Calculated properties

MACE-MPA-0 (machine-learned potential) gives rhombohedral NbTaNa2O6 (space group R3, #146) a lowest ω_opt(Γ) (< 0 if imaginary) of 131.7 1/cm.
r²SCAN gives tetragonal InBSb2 (space group P-4m2, #115) (-1.5% [001] uniaxial strain) a mean lateral strain ε_lat of 0.484 %.
GGA-PBEsol gives tetragonal AlGa2YN4 (space group I-4m2, #119) a calculated smallest direct gap of 0.604 eV.
GGA-PBE predicts that triclinic SnSiGeO6 (space group P1, #1) (biaxial ε∥ = -1.5%, (001) plane) has an E(ε) − E(0) of 1.220 meV atom⁻¹ and an avg. in-plane stress (+ = tension) of -0.874 GPa.
PET-OMat-S (machine-learned potential) gives monoclinic MoZrTi2C4 (space group C2/m, #12) (biaxial ε∥ = +1.5%, (001) plane) a volume per atom of 11.1 Å³ per atom.
MACE-MPA-0 (machine-learned potential) predicts that cubic AlLu4LiTe8 (space group F-43m, #216) has an enthalpy of formation of -1.15 eV atom⁻¹.
PW91 predicts that cubic aluminium nitride (space group Fm-3m, #225) (P = 3 GPa) has a calculated smallest direct gap of 5.631 eV. When AlN (F-43m) is measured, the smallest direct gap is 5.93 eV (film, spectroscopic ellipsometry).
HSE06@PBE predicts that P-aurous bromide (-2% [100] uniaxial strain) has a calculated bandgap of 2.38 eV.
GGA-PBEsol gives BaTiO3 (space group Pm-3m) (on the lattice of BaTaO3) a calculated bandgap of 1.64 eV. Experiment gives unstrained BaTiO3 (Pm-3m) a band gap of 3.41 eV (thermal gap from high-temperature equilibrium conductivity (above 600 C), conductivity minimum vs PO2).
GGA-PBEsol gives Hf3Si3N8 (space group C2) (at 5 GPa) a calculated bandgap of 1.67 eV.
AM05 predicts that CuGaW2O8 (space group P2) has a calculated bandgap of 0.57 eV.
PET-MAD-S 1.6+D3(BJ) (machine-learned potential) gives rhombohedral cadmium dichloride (space group R-3m, #166) (biaxial ε∥ = +3%, (0001) plane) an E(ε) − E(0) of 9.273 meV atom⁻¹ and an avg. in-plane stress (+ = tension) of 1.929 GPa.